Calculated properties

Q: What does r2SCAN give for KLu2F7 [Cmmm]?
A: The cell volume per atom is 16.1 Å³ per atom.

Q: What does r2SCAN give for KCdAs3O6 [P3]?
A: The cell volume per atom is 17.2 Å³ per atom.

Q: What does r2SCAN give for HfNbP [Pnma, orthorhombic] (no spin)?
A: The cell volume per atom is 16.7 Å³ per atom.

Q: What does r2SCAN+rVV10 give for MnSbS$_{2}$Br [C2/m, monoclinic]?
A: The cell volume per atom is 22.8 Å³ per atom.
In experiments on it, the volume is 23.38 Å³/atom (diffraction).

Task: estimate the r2SCAN+rVV10 result for La$_{5}$Sn$_{3}$C [P6$_{3}$/mcm, hexagonal].
Answer: cell volume per atom 30.1 Å³ per atom

Task: estimate the optB86b-vdW result for CuI-IV.
Answer: cell volume per atom 26.4 Å³ per atom
As measured, CuI (F-43m) has a volume of 27.74 Å³/atom (diffraction).

Task: estimate the r2SCAN+rVV10 result for SeCl2 [C2].
Answer: cell volume per atom 27.1 Å³ per atom

Task: estimate the PBE result for Mg$_{6}$NiGa$_{2}$ [P$\bar{6}$2m, hexagonal].
Answer: cell volume per atom 19.1 Å³ per atom

Task: estimate the r2SCAN result for La2Cu2Cl [P-6m2].
Answer: cell volume per atom 25.1 Å³ per atom

Task: estimate the r2SCAN result for LiSc(CN$_{2}$)$_{2}$ [C2/m, monoclinic].
Answer: cell volume per atom 11.3 Å³ per atom

Task: estimate the r2SCAN result for Li$_{2}$MgPt$_{4}$Zn [P4/mmm, tetragonal].
Answer: cell volume per atom 13.7 Å³ per atom

Q: What does r2SCAN+rVV10 give for SrAg2As2 [I4/mmm]?
A: The cell volume per atom is 21.9 Å³ per atom.

Task: estimate the r2SCAN+rVV10 result for Cs$_{2}$LiBiCl$_{6}$ [Fm$\bar{3}$m, cubic].
Answer: cell volume per atom 28.9 Å³ per atom

Task: estimate the r2SCAN result for Cs2Cu2SnO4 [C2].
Answer: cell volume per atom 22.6 Å³ per atom

Task: estimate the r2SCAN+rVV10 result for Tl4AuTe2I [#140] (nonmagnetic calculation).
Answer: cell volume per atom 32.2 Å³ per atom

Q: What does r2SCAN+rVV10 give for Ca$_{2}$H$_{2}$(CN$_{2}$) [P$\bar{3}$m1, trigonal]?
A: The cell volume per atom is 13.8 Å³ per atom.